Computed values

HfTi$_2$O$_6$ in #21, under 4 GPa pressure / DFT-PBE / lattice parameter a: 5.685 angstrom / unit-cell parameter b: 10.12 angstrom / unit-cell parameter c: 6.409 angstrom / D$_{calc}$: 3.335 g/cm³ / mean nearest-neighbour distance: 1.813 angstrom / shortest center-to-vertex distance in the Ti coordination polyhedron: 1.797 angstrom
HfZrO4 in Pmmn, at 8 GPa / DFT-PBEsol / lattice parameter a: 3.534 angstrom / unit-cell parameter b: 3.534 angstrom / unit-cell parameter c: 10.13 angstrom / D$_{calc}$: 8.761 g/cm³ / mean nearest-neighbour distance: 2.065 angstrom
Zr$_2$PbSiO$_8$ in #119 / DFT-PBEsol / lattice parameter a: 6.774 angstrom / unit-cell parameter c: 6.502 angstrom / D$_{calc}$: 6.075 g/cm³ / mean nearest-neighbour distance: 1.883 angstrom
Zr$_3$Mo$_2$N$_5$ in #166, under 2 GPa pressure / DFT-PBEsol / lattice parameter a: 3.161 angstrom / unit-cell parameter c: 37.78 angstrom / D$_{calc}$: 8.162 g/cm³ / mean nearest-neighbour distance: 2.207 angstrom / shortest center-to-vertex distance in the Mo coordination polyhedron: 2.186 angstrom / longest Mo bond length in the first coordination shell: 2.190 angstrom
H$_2$PbRu$_2$As$_2$O$_{10}$ in #12 / DFT-PBE (remark: not the ground state) / lattice parameter a: 9.400 angstrom / unit-cell parameter b: 6.492 angstrom / unit-cell parameter c: 7.632 angstrom / D$_{calc}$: 5.722 g/cm³ / mean nearest-neighbour distance: 1.650 angstrom / β (conventional cell): 116.0 °
Al$_6$PAs$_3$Sb$_2$ in #156, under 6 GPa pressure / DFT-PBE / lattice parameter a: 4.015 angstrom / unit-cell parameter c: 19.92 angstrom / D$_{calc}$: 3.947 g/cm³ / mean nearest-neighbour distance: 2.433 angstrom / shortest center-to-vertex distance in the Al coordination polyhedron: 2.337 angstrom / longest Al bond length in the first coordination shell: 2.614 angstrom
Ca$_2$NI in #166, uniaxial [11$\bar{2}$0] strain of -2% / DFT-PBEsol / lattice parameter a: 3.754 angstrom / unit-cell parameter c: 21.69 angstrom / D$_{calc}$: 4.215 g/cm³ / mean nearest-neighbour distance: 2.644 angstrom / shortest center-to-vertex distance in the Ca coordination polyhedron: 2.447 angstrom / longest Ca bond length in the first coordination shell: 2.496 angstrom; vs experiment: unstrained Ca2NI (R-3m): a = 3.809, c = 21.795 Å
TiNb$_3$Al$_2$C$_2$ in #164, under biaxial strain of +1% in the (0001) plane / DFT-PBE / lattice parameter a: 3.125 angstrom / unit-cell parameter c: 27.65 angstrom / D$_{calc}$: 5.744 g/cm³ / mean nearest-neighbour distance: 2.346 angstrom / shortest center-to-vertex distance in the Ti coordination polyhedron: 2.129 angstrom / longest Ti bond length in the first coordination shell: 2.129 angstrom
orthorhombic PtSi in Pnma, -2.4% biaxial strain in the (001) plane / DFT-r2SCAN / lattice parameter a: 5.486 angstrom / unit-cell parameter b: 3.527 angstrom / unit-cell parameter c: 6.087 angstrom / D$_{calc}$: 12.59 g/cm³ / mean nearest-neighbour distance: 2.410 angstrom / shortest center-to-vertex distance in the Pt coordination polyhedron: 2.410 angstrom; vs experiment: PtSi (oP8, Pnma): a = 5.93 Å (on the paper's own axes); unstrained PtSi (Pnma): density 12.4 g/cm³ (300 K)
NiAuSn8 in C222, +1.5% uniaxial strain along [001] / DFT-PBE / lattice parameter a: 6.501 angstrom / unit-cell parameter b: 11.61 angstrom / unit-cell parameter c: 6.656 angstrom / D$_{calc}$: 7.971 g/cm³ / mean nearest-neighbour distance: 2.764 angstrom / shortest center-to-vertex distance in the Au coordination polyhedron: 2.923 angstrom
InGaSe$_2$ in #23, uniaxial [010] strain of -1% / DFT-PBEsol / lattice parameter a: 6.490 angstrom / unit-cell parameter b: 7.660 angstrom / unit-cell parameter c: 7.818 angstrom / D$_{calc}$: 5.853 g/cm³ / mean nearest-neighbour distance: 2.657 angstrom / shortest center-to-vertex distance in the Ga coordination polyhedron: 2.443 angstrom
O$_3$I, freestanding sheet / DFT-PBE / lattice parameter a: 8.955 angstrom / unit-cell parameter b: 10.45 angstrom / mean nearest-neighbour distance: 1.873 angstrom / vertical distance between the top and bottom atoms: 2.513 angstrom
WSiC2 in P3m1 / DFT-PBEsol / lattice parameter a: 3.083 angstrom / unit-cell parameter c: 11.09 angstrom / D$_{calc}$: 8.581 g/cm³ / mean nearest-neighbour distance: 1.922 angstrom / shortest center-to-vertex distance in the W coordination polyhedron: 1.976 angstrom / longest W bond length in the first coordination shell: 2.095 angstrom
BaMn3Ni6P5 in P63/mmc / DFT-PBE / lattice parameter a: 6.820 angstrom / unit-cell parameter c: 9.948 angstrom
MgZnAsCl in #156 / DFT-r2SCAN (remark: doubtful: the cell's symmetry or starting geometry may have kept it from a lower structure) / lattice parameter a: 4.345 angstrom / unit-cell parameter c: 6.332 angstrom / D$_{calc}$: 3.209 g/cm³ / mean nearest-neighbour distance: 2.431 angstrom / shortest center-to-vertex distance in the Zn coordination polyhedron: 2.289 angstrom / longest Zn bond length in the first coordination shell: 2.289 angstrom
Ga$_3$AlN$_4$ in #6, under biaxial strain of -0.75% in the (001) plane / DFT-PBEsol / lattice parameter a: 5.104 angstrom / unit-cell parameter b: 3.141 angstrom / unit-cell parameter c: 5.506 angstrom / D$_{calc}$: 5.495 g/cm³ / mean nearest-neighbour distance: 1.913 angstrom / shortest center-to-vertex distance in the Ga coordination polyhedron: 1.930 angstrom